With PET-OMat-S (machine-learned potential), we obtain for AuPd2AgSn2 [P3m1] an E_form of -0.25 eV per atom. With HSE06+D3, we obtain for C₂H₆Zn [P2₁/c] a lowest Γ-point phonon frequency excluding acoustic modes (imaginary reported as negative) of 43.34 cm⁻¹. Calculations on Mo₂TiSi₂C₅ [P3m1] with PBEsol yield a calculated bandgap of 0.00 eV. With HSE06, we obtain for Mg₅CaAs₄ [P-3m1] (+2% biaxial strain in the (0001) plane, other dimensions held) a calculated minimum direct band gap of 1.670 eV, a mh* (harmonic average over directions) of 0.234 m0, an elastic strain energy of 7.926 meV atom⁻¹ and a ⟨σ∥⟩ (tension positive) of 2.768 GPa. With PBEsol, we obtain for Sc2SbS [R-3m] a C13 of 68.87 GPa, a C33 of 143.2 GPa, a C44 of 72.78 GPa, a Poisson's ratio (Hill) of 0.258, a polycrystalline longitudinal elastic wave velocity vl of 5.595 km/s and an aggregate shear-wave velocity VS of 3.195 km/s. With HSE06, we obtain for InScY₂N₄ [Pmmm] a cell length a of 3.362 Å, a b of 4.721 Å, a lattice parameter c of 6.702 Å, a volumetric mass density of 6.145 g/cm^3 and a mean NN distance of 2.343 Å. With HISS, we obtain for phi-In₂Ag a calculated bandgap of 0.00 eV. Experiment gives it a band gap of 0 eV (C16, a metal, no gap). With PBEsol, we obtain for Mo₃Ta₂C₂N₃ [P3m1] a density of states within about 0.2 eV of the Fermi energy of 0.201 states/eV per atom. With MACE-MPA-0 (machine-learned potential), we obtain for Zr2Au2C [R-3m] a C44 of 51.27 GPa, a Poisson's ratio (Hill) of 0.329, a polycrystalline longitudinal elastic wave velocity vl of 4.140 km/s, an aggregate shear-wave velocity VS of 2.092 km/s and a Debye temperature from elastic constants of 267.9 K. With PET-OMAD-S (machine-learned potential), we obtain for ZnC₂N₂S₂ [C2/c] a lowest Γ-point phonon frequency excluding acoustic modes (imaginary reported as negative) of -104.3 cm⁻¹. With PBEsol, we obtain for In₃CuSb₃ [Fmm2] an E_form of 0.13 eV per atom. Calculations on Pd₆RhCr [P4/mmm] with r²SCAN+rVV10 (remark: doubtful) yield a density of states within about 0.4 eV of the Fermi energy of 1.338 states/eV per atom and a maximum atom-resolved spin moment of 3.438 μB. Calculations on EuCa2Sn4 [Immm] with WC yield a magnetization M of 1.00 μB per atom. With LDA, we obtain for Al₂Ti₅C₃ MAX phase a density of states within about 0.2 eV of the Fermi energy of 0.348 states/eV per atom. With PBEsol, we obtain for ZnCr₈Nb₃ [P3m1] a density of states within about 0.4 eV of the Fermi energy of 0.945 states/eV per atom. Calculations on TiPbAs₂O₈ [C2/m] (+4.5% biaxial strain in the (010) plane, other dimensions held) with PBEsol (remark: doubtful) yield an electron effective mass of 1.14 m0. With HSEsol, we obtain for C4H12P10S8 [P-1] a calculated bandgap of 0.85 eV. With MACE-MPA-0 (machine-learned potential), we obtain for Ni₃Pt₃Ge₄ [Cm] (at 2.5 GPa) a cell volume per atom of 14.7 Å³ per atom. With optB86b-vdW, we obtain for In₂CuPd₃ [P3m1] (remark: doubtful) a density of states within about 0.2 eV of the Fermi energy of 0.412 states/eV per atom. Calculations on SnPbMgSe₃ [P3m1] with PBEsol yield a shear modulus (VRH average) of 28.97 GPa, a VRH-averaged elastic modulus E of 74.42 GPa, a C11 of 91.00 GPa, a C12 of 35.70 GPa, a C13 of 44.45 GPa and a C33 of 87.01 GPa. With HSE06, we obtain for NiRh₄Si₂ [R-3m] a cell volume per atom of 13.1 Å³ per atom. With r²SCAN, we obtain for PdBa₂S [Fd-3m] an E_form of -1.41 eV per atom. With HLE17, we obtain for HfAg₂SO₆ [Fm-3m] (at 2.5 GPa) a calculated minimum direct band gap of 2.735 eV. Calculations on CoFe [C2/m] (+3% biaxial strain in the (001) plane) with EAM (force field) (remark: doubtful: this method may have relaxed the cell to another structure than the given one) yield an elastic strain energy of -12.50 meV atom⁻¹ and a ⟨σ∥⟩ (tension positive) of -1.656 GPa. With PBEsol, we obtain for Y3ScO6 [R-3] (+4.5% uniaxial strain along [0001]) a cell volume per atom of 14.1 Å³ per atom. With HSE06, we obtain for Sr4CuAg3Zn2 [Cm] (+2% biaxial strain in the (001) plane) a density of states within about 0.2 eV of the Fermi energy of 0.444 states/eV per atom, an elastic strain energy of 3.787 meV atom⁻¹ and a ⟨σ∥⟩ (tension positive) of 1.059 GPa. With mBEEF, we obtain for FeW₂B₂ [P4/mbm] a magnetization M of 0.40 μB per atom. With r²SCAN, we obtain for AlNiMn₆ [Pm-3] a cell volume per atom of 14.5 Å³ per atom. With PBEsol, we obtain for ReRh₃As₄ [Pm] a cell volume per atom of 15.4 Å³ per atom. With r²SCAN, we obtain for SnZnCu₂SSe₃ [P1] (-0.5% uniaxial strain along [001]) a cell volume per atom of 22.2 Å³ per atom. With LDA, we obtain for hexagonal Sb₂Te (-1.5% uniaxial strain along [11-20]) a density of states within about 0.2 eV of the Fermi energy of 0.075 states/eV per atom. With rVV10, we obtain for C₂₀H₁₆Br₂ [P-1] a cell volume per atom of 10.2 Å³ per atom. In the lab, it shows a volume of 10.60 Å³/atom (133 K, diffraction).